Calculated properties

According to PBEsol, Ge5Sn (I-4m2) has a C44 of 47.77 GPa, a ν (Hill average) of 0.239, a calculated Vickers hardness (empirical relation) of 5.842 GPa, a speed of sound (longitudinal, polycrystalline) of 4.570 km/s, a transverse wave speed cT in a polycrystalline solid of 2.677 km/s and an elastic Debye temperature θD of 303.4 K. According to PET-OMAD-S (machine-learned potential), YLuCo6B4 (P6/mmm) has a C44 of 121.4 GPa, a highest Gamma-point phonon wavenumber of the calculated cell of 684.3 1/cm, an excess enthalpy over a mechanical mixture of P6/mmm YCo3B2 and P6/mmm LuCo3B2 of -0.027 meV atom⁻¹, a ν (Hill average) of 0.273, a speed of sound (longitudinal, polycrystalline) of 6.408 km/s and a transverse wave speed cT in a polycrystalline solid of 3.579 km/s. According to PET-MAD-S 1.6 (machine-learned potential), Ag2CuSn (I-4m2) (remark: doubtful: it relaxed to a cell whose proportions differ from the given one's by over 8%) has a C44 of 30.32 GPa, a ν (Hill average) of 0.420, a speed of sound (longitudinal, polycrystalline) of 3.436 km/s, a transverse wave speed cT in a polycrystalline solid of 1.276 km/s and an elastic Debye temperature θD of 166.7 K. When MoP (hexagonal WC-type, P-6m2) at ambient pressure is measured, the Debye temperature is 573 K (single crystal, calorimetric, specific heat). At the PET-OMAD-S (machine-learned potential) level, WC-type MoP (at a pressure of 6 GPa) shows a C44 of 181.1 GPa, a ν (Hill average) of 0.286, a speed of sound (longitudinal, polycrystalline) of 7.309 km/s, a transverse wave speed cT in a polycrystalline solid of 4.002 km/s and an elastic Debye temperature θD of 555.2 K. At the PET-OMAD-S (machine-learned potential) level, CsLuS2 (R-3m) shows a C44 of 25.12 GPa, a ν (Hill average) of 0.285, a speed of sound (longitudinal, polycrystalline) of 3.455 km/s, a transverse wave speed cT in a polycrystalline solid of 1.893 km/s and an elastic Debye temperature θD of 209.8 K. According to PBEsol, IrAgCu2 (I-4m2) has a C44 of 69.66 GPa, a direction-averaged ωp of 3.035 eV, an ωp (basal plane) of 3.240 eV, a Drude plasma energy ħω_p along the c axis of 2.575 eV, a ⟨ρλ⟩ (orientational average) of 16.26 10⁻¹⁶ Ω m² and a bulk resistivity × MFP, basal plane of 14.02 10⁻¹⁶ Ω m². According to CHGNet 0.3.0 (machine-learned potential), Ru3Mo (Pm-3m) has a C44 of 66.59 GPa, a ν (Hill average) of 0.438, a speed of sound (longitudinal, polycrystalline) of 5.229 km/s, a transverse wave speed cT in a polycrystalline solid of 1.741 km/s and an elastic Debye temperature θD of 242.5 K. At the PET-OMAD-S (machine-learned potential) level, InAl2SbAs2 (I-4m2) shows a C44 of 37.85 GPa, a ν (Hill average) of 0.282, a calculated Vickers hardness (empirical relation) of 4.367 GPa, a speed of sound (longitudinal, polycrystalline) of 4.559 km/s, a transverse wave speed cT in a polycrystalline solid of 2.514 km/s and an elastic Debye temperature θD of 279.3 K. At the PBEsol level, AgCu2Sn (P-6m2) shows a C44 of 25.42 GPa, a direction-averaged ωp of 8.138 eV, an ωp (basal plane) of 8.275 eV, a Drude plasma energy ħω_p along the c axis of 7.857 eV, a ⟨ρλ⟩ (orientational average) of 7.884 10⁻¹⁶ Ω m² and a bulk resistivity × MFP, basal plane of 7.821 10⁻¹⁶ Ω m². According to PET-OMAD-S (machine-learned potential), CuAl (R-3m) has a C44 of 39.52 GPa, a ν (Hill average) of 0.342, a speed of sound (longitudinal, polycrystalline) of 5.346 km/s, a transverse wave speed cT in a polycrystalline solid of 2.620 km/s and an elastic Debye temperature θD of 368.0 K. At the PET-MAD-S 1.6 (machine-learned potential) level, MgHgS2 (P-4m2) shows a C44 of 25.09 GPa, a ν (Hill average) of 0.366, a speed of sound (longitudinal, polycrystalline) of 3.995 km/s, a transverse wave speed cT in a polycrystalline solid of 1.834 km/s and an elastic Debye temperature θD of 212.3 K. According to PET-OMAD-S (machine-learned potential), RuTaAl2 (I4/mmm) has a C44 of 77.44 GPa, a ν (Hill average) of 0.352, a speed of sound (longitudinal, polycrystalline) of 5.193 km/s, a transverse wave speed cT in a polycrystalline solid of 2.480 km/s and an elastic Debye temperature θD of 336.2 K. At the PET-OMAD-S (machine-learned potential) level, YPd2Si2 (I4/mmm) shows a C44 of 71.65 GPa, a ν (Hill average) of 0.326, a speed of sound (longitudinal, polycrystalline) of 5.340 km/s, a transverse wave speed cT in a polycrystalline solid of 2.712 km/s and an elastic Debye temperature θD of 354.5 K. At the PET-MAD-S 1.6 (machine-learned potential) level, HfTa3C4 (P4/mmm) shows a C44 of 97.22 GPa, a ν (Hill average) of 0.249, a speed of sound (longitudinal, polycrystalline) of 5.619 km/s, a transverse wave speed cT in a polycrystalline solid of 3.246 km/s and an elastic Debye temperature θD of 476.7 K. Experimentally, RuAl (Pm-3m) at ambient pressure has a Poisson's ratio of 0.28 (polycrystal, experimental column of Table 8). According to PBEsol, B2 RuAl (at a pressure of 12 GPa) has a C44 of 161.5 GPa, a ν (Hill average) of 0.286, a speed of sound (longitudinal, polycrystalline) of 7.310 km/s, a transverse wave speed cT in a polycrystalline solid of 4.005 km/s and an elastic Debye temperature θD of 572.1 K. According to PBEsol, PbGe (F-43m) has a C44 of 22.02 GPa, a ν (Hill average) of 0.314, a speed of sound (longitudinal, polycrystalline) of 2.981 km/s, a transverse wave speed cT in a polycrystalline solid of 1.552 km/s and an elastic Debye temperature θD of 163.7 K.